AuSb2 (space group Pa-3) / PBE / V/N: 26 Å³ per atom [expt.: volume 24.60 Å³/atom (diffraction)]
rhombohedral Fe2O3 (space group R-3c, no. 167) / CHGNet 0.3.0 (machine-learned potential) / V/N: 11 Å³ per atom [expt.: volume 10.09 Å³/atom (diffraction)]